Mg6Zn4CdSi (space group Cmmm) | r2SCAN+SOC (remark: doubtful: it includes the strain energy of another functional's geometry) | enthalpy of formation: -0.02 eV/atom
Ba<sub>3</sub>GeTe<sub>4</sub> (space group #123) | rSCAN | electron effective mass m*: 0.20 m_e
Zr3O (space group P6322) | DFT-PBEsol | volume: 17.4 Å3/atom [observed: Zr3O (R-3c): volume = 17.83 Å³/atom (diffraction)]
Sn3Bi6SbAs2 (space group C2/m) | WC (remark: doubtful: it includes the strain energy of another functional's geometry) | enthalpy of formation: 0.05 eV/atom